First-principles data

LDA predicts that neutral antisite phosphorus on the aluminum sublattice (P_Al) in wurtzite AlP (36-atom cell, P-rich) (remark: doubtful: it includes the strain energy of another functional's geometry) has a formation energy of 1.61 eV.

PBEsol predicts that hexagonal TaCrN2 (space group P-6m2, no. 187) has a volume of 9.4 Å³/atom.

PBE+D3(BJ) predicts that a (100)-oriented surface of orthorhombic MgZnO2 (space group Pmn2_1, no. 31) (9.9 Å film) has an ionization potential of 5.64 eV.

HSE03 gives a neutral P-on-B antisite (next to 3 N and 1 P) in B2NP (space group R3m) (28-atom cell) a calculated widest gap near the Fermi level of 0.854 eV and a calculated gap between filled and empty levels of 0.854 eV.

r²SCAN predicts that a (11-20)-oriented surface of rhombohedral Hg2Zn3S4Se (space group R3m, no. 160) (7.9 Å film) has a mean distance to the nearest neighbour of 2.357 Å, a distance between the film's outermost nuclei of 6.813 Å and a shortest distance between two atoms of 2.253 Å.

PBE gives a neutral antimony self-interstitial (Sb_i) in monoclinic GaAl4Sb5 (space group Cm, no. 8) (30-atom cell) a largest shift of a host atom of 2.273 Å.

PBEsol predicts that a tantalum-for-thorium substitution (Ta_Th) in zircon ThGeO4 (1 in 6) has a net spin moment of the cell of 0.926 μB.

rev-vdW-DF2 gives a (110)-oriented surface of tetragonal WB (6.6 Å film) a density of states within about 0.4 eV of the Fermi level of 0.440 states/eV per atom.

PBEsol gives W2MoSi6 (space group I4/mmm) a volume of 13.4 Å³/atom.

PBEsol gives the (100) surface of K2HgO2 (space group I4/mmm) (7.8 Å film) an electron affinity of 1.46 eV.

HSE06@PBE gives a (010)-oriented surface of monoclinic ZnSiPAs (space group Cc, no. 9) (7.7 Å film) an electron affinity of 4.31 eV.

revPBE predicts that a boron-for-carbon substitution (B_C) (site 1 of 3) in monoclinic Nb3W3C5 (space group Cm, no. 8) (6.67% B) has a density of states within about 0.4 eV of the Fermi level of 0.416 states/eV per atom.

LDA gives Mg3Zn4O7 (space group Cm) a formation energy of -2.25 eV/atom.

PBEsol predicts that a lanthanum-for-zirconium substitution (La_Zr) in tetragonal Hf2ZrTiO8 (space group I-4, no. 82) (1 in 4) has a lattice constant a of 5.053 Å, a lattice constant c of 10.40 Å, a mean distance from the doped site to its 4 nearest neighbours of 2.340 Å and a change in volume per atom of 2.457 %.

LDA predicts that L12 ScPt3 (space group Pm-3m) has a density of states within about 0.4 eV of the Fermi level of 0.607 states/eV per atom.

HSE06 predicts that a nitrogen-for-oxygen substitution (N_O) in alpha-quartz GeO2 (16.7% N) has a calculated gap between filled and empty levels of 2.967 eV, a net spin moment of the cell of 1 μB and a largest spin moment on one atom of 0.619 μB.

RPBE predicts that a lithium-for-zinc substitution (Li_Zn) (site 2 of 5) in trigonal HgZn5SeTe5 (space group P3m1, no. 156) (1 in 15) has a calculated widest gap near the Fermi level of 1.036 eV and a calculated gap between filled and empty levels of 0.000 eV.

MS2 predicts that orthorhombic FeCoPdNi (space group Pmmm, no. 47) has a density of states within about 0.4 eV of the Fermi level of 0.429 states/eV per atom, a spin polarisation near the Fermi level of -32.95 % and a largest spin moment on one atom of 3.034 μB.

PBEsol gives a lanthanum-for-hafnium substitution (La_Hf) (site 1 of 2) in orthorhombic Hf2ZrSnO8 (space group Pmmm, no. 47) (1 in 4) a substitution energy of 3.96 eV.

SevenNet-l3i5 (machine-learned potential) predicts that a (100)-oriented surface of tetragonal RuNiAl3 (space group I4mm, no. 107) (10.7 Å film) has a surface energy of 2.05 J/m2.

Measurements on Cr (Im-3m) find a = 2.88 Å and a density of 7.1 g/cm³ (bcc, 293 K). PBEsol gives bcc Cr a lattice constant a of 2.816 Å, a density of 7.734 g/cm³, a mean distance to the nearest neighbour of 2.439 Å and a shortest distance between two atoms of 2.439 Å.

r²SCAN predicts that a (110)-oriented surface of half-Heusler TaFeSb (space group F-43m, no. 216) (6.3 Å film) (remark: doubtful) has a mean distance to the nearest neighbour of 2.483 Å, a distance between the film's outermost nuclei of 4.484 Å and a shortest distance between two atoms of 2.428 Å.

PBEsol predicts that a (001)-cut slab of Ti3GaAl2 (about 14 Å thick ({101} on the underlying tetragonal axes)) has a calculated band gap of 0.00 eV.

PET-OMat-S+D3(BJ) (machine-learned potential) gives a sheet of Sn3S2Se4 (space group Cm) (1 layer) a formation energy of -0.34 eV/atom.